Ge1 Hf1 Li1 Rh1 [F-43m, no. 216] was studied in r2SCAN, where its lowest optical phonon frequency at Γ (imaginary shown as negative) equals 169.0 cm^-1.
Rh2BiAsS2 [P21] was studied in PBEsol, where its calculated band gap E_g equals 0.42 eV.
Within OFR2, wurtzite indium(III) antimonide is found to have an enthalpy of formation of -0.17 eV/atom. When InSb (F-43m) is measured, the formation enthalpy is -30.5 kJ/mol, or -0.158 eV/atom.
LaNiO6Cl [P312] was studied in HISS (remark: not the ground state), where its average electron effective mass equals 0.85 m₀.
Cr1 Ir1 Ti1 Zn1 [F-43m, no. 216] (under uniaxial strain of -3% in the [001] direction) was studied in optB88-vdW, where its electronic density of states near the Fermi level (within about 0.2 eV) equals 0.266 states/eV per atom, its mean Fermi speed equals 2.219 10⁵ m/s, its spin polarization near E_F equals -63.87 % and its maximum site-projected spin moment equals 2.762 μ_B.
Within MS-B86bl, Co1 P2 Sr1 V1 [I-4m2, no. 119] is found to have a magnetization M of 0.39 μB per atom.
C7H5BrO2 [P21, no. 4] was studied in DD-r2SCANH, where its calculated smallest direct gap equals 4.544 eV.
Hf1 Se1 [Cmcm, no. 63] was studied in PET-OMat-S (machine-learned potential), where its enthalpy of formation equals -1.06 eV/atom.
Ba2 Fe1 Ni3 P8 [P-4m2, no. 115] was studied in SevenNet-l3i5 (machine-learned potential), where its mean atomic volume equals 17.6 Å^3/atom.
Within PBEsol, Cu5 Rh1 [C2/m, no. 12] is found to have an electronic density of states near the Fermi level (within about 0.2 eV) of 0.515 states/eV per atom.
Within PBEsol, N1 Ru1 Zr2 [Immm, no. 71] is found to have an enthalpy of formation of -0.71 eV/atom.
Within DD-r2SCANH, C6H6F8O6 [C2/c, no. 15] (external pressure of 2 GPa) is found to have a calculated smallest direct gap of 9.622 eV.